Hf₅TaN₆ [Amm2] ((001) in-plane biaxial strain of -0.8%) was studied in GGA-PBE, where its average DOS within approximately ±0.4 eV of the Fermi level equals 0.275 states/eV per atom, its elastic strain energy equals 2.918 meV atom⁻¹ and its direction-averaged in-plane stress σ_ip (positive for tension) equals -4.975 GPa.

Within GGA-PBEsol, Co3Ni5Ge2Si2 [P3m1] (on the lattice of Pt3Ni5Ge2Si2) is found to have an average DOS within approximately ±0.4 eV of the Fermi level of 0.824 states/eV per atom.

Within optB88-vdW, CsFe2SiAs [I4mm] (spins alternating (001) planes) is found to have an average DOS within approximately ±0.4 eV of the Fermi level of 0.801 states/eV per atom and a largest atomic spin magnetic moment of 1.330 Bohr magnetons.

Within GGA-PBEsol, Pd₄Se₃S₅ [R3] is found to have an average DOS within approximately ±0.4 eV of the Fermi level of 0.579 states/eV per atom.

Ti₃Ta₅C₄ [P3m1] was studied in GGA-PBEsol, where its average DOS within approximately ±0.4 eV of the Fermi level equals 0.643 states/eV per atom.

Within RPBE, WTiV₂O₈ [Pm] (sheared by +5.4% between the [010] and [001] axes) is found to have an average DOS within approximately ±0.4 eV of the Fermi level of 0.369 states/eV per atom, a spin polarisation in the vicinity of the Fermi level of 75.28 % and a largest atomic spin magnetic moment of 1.553 Bohr magnetons.

CoNiSb₆ [C2/m] was studied in r²SCAN, where its average DOS within approximately ±0.4 eV of the Fermi level equals 0.390 states/eV per atom.

Ti₅Ge₃ [P6₃/mcm] was studied in GGA-PBEsol, where its average DOS within approximately ±0.4 eV of the Fermi level equals 0.736 states/eV per atom.

Within r²SCAN, ZrTiNb₄Si₁₂ [P2] is found to have an average DOS within approximately ±0.4 eV of the Fermi level of 0.256 states/eV per atom.

MnB₂ [P6/mmm] (+1.6% (0001) biaxial strain, out-of-plane dimension fixed) was studied in GGA-PBE, where its average DOS within approximately ±0.4 eV of the Fermi level equals 0.245 states/eV per atom and its largest atomic spin magnetic moment equals 2.318 Bohr magnetons. Experimentally, unstrained MnB2 (P6/mmm) has an ordered moment of 2.6 μB (powder, for Mn, neutron diffraction).

WReS₄ [Pm] was studied in GGA-PBEsol, where its average DOS within approximately ±0.4 eV of the Fermi level equals 0.307 states/eV per atom.

Within GGA-PBE, Zr4Al2CN [P-3m1] is found to have an average DOS within approximately ±0.4 eV of the Fermi level of 0.375 states/eV per atom.

Within r²SCAN, Nb₃AsP₂ [Cm] ((010) in-plane biaxial strain of -1%) (remark: doubtful: the average over energy may be far from the value at the Fermi level itself, and can even change the other way) is found to have an average DOS within approximately ±0.4 eV of the Fermi level of 0.242 states/eV per atom.

Li₅CdAg₆Sn₄ [Fmm2] (-3% [001] uniaxial strain) was studied in PW91, where its average DOS within approximately ±0.4 eV of the Fermi level equals 0.271 states/eV per atom.

Within LAK, CoNi₃Cu₈ [Pm3̄m] is found to have an average DOS within approximately ±0.4 eV of the Fermi level of 0.521 states/eV per atom, a spin polarisation in the vicinity of the Fermi level of -7.64 % and a largest atomic spin magnetic moment of 1.964 Bohr magnetons.

Au2CuGe3 [P-3m1] (+1.5% biaxial strain in the (0001) plane) was studied in r2SCAN+D3(BJ), where its average DOS within approximately ±0.4 eV of the Fermi level equals 0.337 states/eV per atom, its elastic strain energy equals 4.078 meV atom⁻¹ and its direction-averaged in-plane stress σ_ip (positive for tension) equals 2.495 GPa.